Simulation summary

[rVV10] SiCl4 in I-43m, at 2 GPa: volume per atom = 26.9 A^3/atom
[DFT (PBEsol)] La2InTe in Cmcm: ΔH_f = -1.05 eV/atom
[DFT (PBEsol)] HfZrSbAs in P63mc, No. 186: volume per atom = 21.4 A^3/atom
[HSE06+D3] C34H54Se2 in P-1, No. 2: computed minimum direct energy gap = 3.470 eV, hole conductivity effective mass (directional harmonic mean) = 3.137 m_0
[SCAN] HgTi2C in R-3m, No. 166: density of states N(E) averaged over approximately E_F ± 0.2 eV = 0.450 states/eV per atom, ⟨v_F⟩ = 3.810 10⁵ m/s
[r2SCAN meta-GGA] RbK2P in P4/mmm, No. 123, P4/mmm ordered phase, 67% dissimilar pairs: density = 2.232 g/cm3, average distance from each atom to its closest neighbor = 3.374 angstrom, lattice parameter a = 8.700 angstrom, unit cell dimension c = 7.653 angstrom
[HSE06+D3] ZrS3 in P21/m, -0.75% uniaxial strain along [001] (remark: doubtful): hole conductivity effective mass (directional harmonic mean) = 0.777 m_0; vs experiment: unstrained ZrS3 (P21/m): hole mass 0.87 m_e (along b, nano-ARPES)
[DFT (PBEsol)] BaTa2Se2S4 in Cm, No. 8, P = 0.5 GPa: hole conductivity effective mass (directional harmonic mean) = 0.421 m_0
[r²SCAN+D3(BJ)-ATM] SrPd2Si2 in P4/nmm, No. 129, under +3.38% shear between [001] and [110]: density of states N(E) averaged over approximately E_F ± 0.2 eV = 0.425 states/eV per atom, strain-induced change in total energy = 3.864 meV per atom, shear stress σ_s = 2.014 GPa
[LDA (VWN)] ordered Fe3Ga0.5In0.5 in P4/mmm, No. 123: net magnetization = 1.74 μB per atom
[vdW-DF2] V12Sn2SiGe in Fm-3, No. 202: density of states N(E) averaged over approximately E_F ± 0.4 eV = 1.303 states/eV per atom
[PET-OMat-S (machine-learned potential)] LaInS2 in R-3m, No. 166, +3% isotropic strain within the (0001) plane: strain-induced change in total energy = 11.02 meV per atom, average in-plane normal stress (+ tensile, − compressive) = 1.987 GPa
[rVV10] C12H12N2Te2 in P-1, No. 2: m_e* = 0.99 m_0
[DFT (PBEsol)] In5AlN4Sb2 in P3m1, No. 156: density of states N(E) averaged over approximately E_F ± 0.4 eV = 0.279 states/eV per atom
[r2SCAN meta-GGA] MnWB in P4/mbm, No. 127 (remark: doubtful): incompressibility = 248 GPa
[r²SCAN+rVV10] HgCN2 in P21/c, No. 14: hole conductivity effective mass (directional harmonic mean) = 1.088 m_0
[DFT (PBEsol)] Au5PbGe in P4/mmm: density of states N(E) averaged over approximately E_F ± 0.2 eV = 0.331 states/eV per atom, Hill shear modulus = 7.92 GPa, Hill-averaged Young's modulus = 23.21 GPa, elastic stiffness c11 = 123.9 GPa, elastic stiffness c12 = 101.5 GPa, elastic stiffness c13 = 101.8 GPa
[PET-MAD-S 1.6 (machine-learned potential)] K4Na2PBi in P-6m2, No. 187: ΔH_f = -0.46 eV/atom
[RPA@r²SCAN] Y2AsSb in R-3m: ΔH_f = -1.55 eV/atom
[MS1] Kr in Fm-3m, No. 225, P = 4 GPa: computed minimum direct energy gap = 8.743 eV; vs experiment: Kr (solid, Fm-3m) at ambient pressure: band gap 11.7 eV (from Wannier series limit, n=2 and 3 lines, optical exciton series)
[DFT (PBEsol)] anti-CdCl2-type Cs2O in R-3m, No. 166: computed energy gap = 0.94 eV; vs experiment: band gap 2.0 eV
[rVV10] Pt3Ni4Cu in I4/mmm, No. 139, P = 15 GPa: density of states N(E) averaged over approximately E_F ± 0.2 eV = 1.558 states/eV per atom, DOS spin polarization near E_F = -43.61 %, largest local magnetic moment (spin contribution) = 0.563 μB
[DFT (PBEsol)] LaTi2BiO6 in I4mm (remark: doubtful: two programs disagree under PBEsol): density of states N(E) averaged over approximately E_F ± 0.2 eV = 0.403 states/eV per atom
[PET-OMAD-S (machine-learned potential)] In3Ga4BP8 in P3m1: elastic stiffness c44 = 32.88 GPa, Poisson's ratio (Voigt–Reuss–Hill average) = 0.292, Vickers hardness (empirical model) = 5.543 GPa, polycrystalline longitudinal elastic wave velocity v_l = 5.348 km/s, v_t (polycrystal) = 2.897 km/s, θ_D^el = 349.3 K
[r2SCAN meta-GGA] Zr2Ir3CuSi4 in P-4m2, No. 115: volume per atom = 15.5 A^3/atom
[mBEEF] ZnHg4Se2Te3 in Cm (remark: doubtful: it includes the strain energy of another functional's geometry): ΔH_f = -0.30 eV/atom
[optB86b-vdW] NaInTiF6 in P312, No. 149: computed minimum direct energy gap = 2.329 eV
[PET-OMat-S (machine-learned potential)] Sc3Mn2Ag in P4/mmm, No. 123: Hill shear modulus = 31.75 GPa, Hill-averaged Young's modulus = 81.26 GPa, elastic stiffness c11 = 101.5 GPa, elastic stiffness c12 = 38.55 GPa, elastic stiffness c13 = 50.53 GPa, elastic stiffness c33 = 73.88 GPa
[r2SCAN meta-GGA] Cu2HgSnSe2Te2 in P1: lattice parameter a = 6.054 angstrom, lattice parameter b = 6.067 angstrom, unit cell dimension c = 7.321 angstrom, density = 6.509 g/cm3, average distance from each atom to its closest neighbor = 2.522 angstrom
[PET-MAD-S 1.6 (machine-learned potential)] Pb2ZnSn3S6 in C2/m, No. 12: Hill shear modulus = 16.88 GPa, Hill-averaged Young's modulus = 43.77 GPa, Poisson's ratio (Voigt–Reuss–Hill average) = 0.297, polycrystalline longitudinal elastic wave velocity v_l = 3.177 km/s, v_t (polycrystal) = 1.708 km/s, θ_D^el = 195.2 K
[LDA+U+SOC] SmBi2O4Cl in P4/mmm, No. 123: computed energy gap = 1.12 eV
[r²SCAN+D4] C12H8N2O4 in P-1: m_e* = 0.99 m_0